Calculations on Mg2Zn4S5Te (P3) with evGW0@r²SCAN yield a calculated minimum vertical band gap of 3.976 eV. Calculations on Mg4CdZnS6 (P2/m) with SevenNet-l3i5 (machine-learned potential) yield a shear modulus (VRH average) of 27.50 GPa, a Young's modulus (Voigt–Reuss–Hill average) of 73.28 GPa, a ν_H of 0.333, a speed of sound (longitudinal, polycrystalline) of 5.566 km s⁻¹, a transverse acoustic velocity v_T in polycrystalline form of 2.788 km s⁻¹ and a Debye temperature from elastic constants of 353.4 K. With r2SCAN meta-GGA, we obtain for Cd2SnPbPAs3 (P1) (+3% biaxial strain in the (001) plane, other dimensions held) a strain energy E_s of 16.91 meV per atom and a ⟨σ_∥⟩ (tension positive) of 3.094 GPa. Calculations on AgSeO3 (P21/m) (on the lattice of AgTeO3) with DFT (PBEsol) yield a Debye temperature from elastic constants of 261.7 K. With r²SCAN+rVV10, we obtain for Sc2ZrNiCu2Al3 (Amm2) (+2.25% biaxial strain in the (100) plane) (remark: doubtful) a strain energy E_s of 3.348 meV per atom. With r²SCAN+D3(BJ), we obtain for indium selenide bromide (P3m1) a calculated density of 5.347 g cm⁻³, a mean NN distance of 2.727 Å, a lattice parameter along the a axis of 3.947 Å, a c lattice constant of 6.300 Å and a minimum nearest-neighbour distance for In of 2.634 Å. In the lab, InSeBr (CdCl2 type, R-3m) shows a density of 5.11 g/cm³ (experimental density, not X-ray). With DFT (PBEsol), we obtain for SrAgAs (P-6m2) (remark: without LO-TO splitting) a highest Γ-point phonon frequency of 188 1/cm. Calculations on Fe3CoPtNi7 (Pmmm) with HSE12s (remark: doubtful: the cell isn't fully relaxed) yield a magnetization M of 1.61 μB per atom. Calculations on W2Ir6SiGe3 (I4mm) with TM yield an electronic density of states near the Fermi level (within about 0.4 eV) of 0.507 states/eV per atom. With r²SCAN+rVV10, we obtain for GePbC2 (P3m1) (at 1 GPa) a ΔV/V of -1.138 %. With mBJ, we obtain for Mg4SSe2Te (Fmm2) an E_onset (α = 10 μm⁻¹) of 4.750 eV, a power reflection coefficient at 589 nm of 12.87 %, a n at 589 nm of 2.119, an optical extinction coefficient at a wavelength of 589 nm of 0.000, a n at 193 nm of 2.380 and an optical extinction coefficient at a wavelength of 193 nm of 1.712. Calculations on ilmenite CdTiO3 (R-3) (at 8 GPa) with PET-OMAD-S (machine-learned potential) yield a V/N of 11.2 Å3/atom. Experimentally, CdTiO3 (R-3) at ambient pressure has a volume of 11.85 Å³/atom (diffraction). With DFT (PBEsol), we obtain for Ga3B5N6Sb2 (Pm) (at 5 GPa) an electronic density of states near the Fermi level (within about 0.4 eV) of 0.140 states/eV per atom. Calculations on Ni3Cd (Pmm2) with RPA@PBEsol (remark: doubtful: it includes the strain energy of another functional's geometry) yield an enthalpy of formation of 0.15 eV per atom. With PET-MAD-S 1.6 (machine-learned potential), we obtain for LiBi4Nb3O14 (C2/c) (+4.5% shear strain between [001] and [010]) a strain energy E_s of 4.426 meV per atom and a shear stress τ of 2.304 GPa. With DFT-LDA, we obtain for RuO4 (C2/c) (at 1 GPa) a calculated minimum vertical band gap of 2.407 eV.